Calculated properties

## Ca2CSb (I4/mmm)
r2SCAN results
atomic volume: 26.0 A^3/atom

## TaOsSb (F-43m)
r2SCAN results
ΔHf: -0.34 eV/atom

## PbSO3 (P21/m)
r2SCAN results
ΔHf: -1.40 eV/atom
measured: PbSO3 (phase not stated): formation enthalpy = -669.9 kJ/mol (298 K)

## SrBi₂O₃(TeO₃) (Cmc2₁)
r2SCAN, of the electrons alone, at long wavelengths results
refractive index: 2.214
birefringence magnitude: 0.021

## Sc₂PtZn (Fm3̄m)
PBEsol results
volumetric mass density: 8.30 g cm⁻³
DOS(EF): 0.53 per eV per atom

## NbNi₆Te₂ (I4mm)
r2SCAN results
volumetric mass density: 8.72 g cm⁻³
E_compound − E_competing phases: 53 meV atom⁻¹
cohesive energy per atom: 4.50 eV/atom
DOS(EF): 0.56 per eV per atom

## Ba₂HgBi (Fm3̄m)
PBEsol, Reuss's bound at 300 K results
BR (300 K, PBEsol): 27.1 GPa

## SiSe₂ (silicon diselenide) (I4̄2d)
r2SCAN results
atomic volume: 26.5 A^3/atom
measured: SiSe2 (Ibam): volume = 28.28 Å³/atom (diffraction)

## Li₃IrPd₂ (P6̄m2)
PBEsol results
e-ph-limited resistivity at 300 K, minimised over current direction: 3.67 μΩ cm
electrical resistivity anisotropy ratio (max/min): 38.22
resistivity due to phonon scattering at 77 K, calculated with Ziman's formula: 0.93 μΩ cm
Drude scattering time τ at 300 K: 22.0 fs
plasma frequency (PBEsol): 6.40 eV
ρ(300 K) for 8 nm × 8 nm wire: 8.3 μΩ cm

## NaAg₃O₂ (Ibam)
r2SCAN results
volumetric mass density: 6.61 g cm⁻³
E_compound − E_competing phases: -34 meV atom⁻¹
cohesive energy per atom: 3.13 eV/atom

## Re₂Al (I4/mmm)
r2SCAN results
volumetric mass density: 15.57 g cm⁻³
cohesive energy per atom: 6.53 eV/atom
DOS(EF): 0.457 per eV per atom

## Lu2CuAuSe4 (P3m1)
HSE06 results
ΔHf: -1.28 eV/atom

## Li₂CuSi (F4̄3m)
PBEsol results
intrinsic resistivity at 300 K: 6.4 μΩ cm

## Eu₂SnCl₆ (P6̄2m)
r2SCAN results
atomic volume: 24.7 A^3/atom

## WMo₂S₆ (Cm)
r2SCAN+D4 results
electron DOS mass: 2.02 m_e
minimum CB to CB+1 separation ΔE_min around the CBM: 0.25 eV
electron effective mass in the lightest direction: 0.43 m_e
m*e along the heaviest axis: 31.88 m_e
splitting between the lowest and next conduction bands at the conduction band minimum: 0.29 eV
valence-band DOS effective mass: 0.81 m_e

## Zn₂SeCl₂ (I4̄m2)
r2SCAN+rVV10 results
ΔHf: -1.16 eV/atom

## ZnC5 (P-3m1)
r2SCAN+rVV10 results
spectral bandwidth of optical hyperbolicity: 0.47 eV
chroma C*: 10
CIELAB lightness: 57
a* value: 7
b*: -7
minimum plasma frequency over polarization directions: 0.00 eV

## half-Heusler ScRhTe
r2SCAN results
ΔHf: -1.20 eV/atom

## Al₃PS₃ (Pm)
r2SCAN results
volumetric mass density: 2.31 g cm⁻³
E_compound − E_competing phases: 21 meV atom⁻¹
cohesive energy per atom: 4.37 eV/atom

## LiY3SiS7 (P63)
r2SCAN+rVV10 results
static dielectric constant ε0: 15.7

## Ca₂GeAsN₂ (P4mm)
r2SCAN results
volumetric mass density: 4.42 g cm⁻³
E_compound − E_competing phases: 222 meV atom⁻¹
cohesive energy per atom: 4.16 eV/atom
DOS(EF): 0.11 per eV per atom

## B2 TiRu
r2SCAN results
ρph(300 K) along the best-conducting direction (r2SCAN): 5.21 μΩ cm

## BaBePb₃ (Pm3̄m)
r2SCAN results
solar absorptance of a flat surface: 25 %
plasmonic quality factor −ε1/ε2 at 532 nm: 1.02
reflectance (532 nm): 70 %
T_vis (daylight, 10 nm thick film): 27 %
absolute reflectance anisotropy between polarizations at 532 nm: 0 points

## NbS₂Cl₂ (C2/m)
HSE06 results
theoretical bandgap energy: 2.41 eV
measured: band gap = 1.89 eV (single crystal, 298 K, indirect, optical absorption)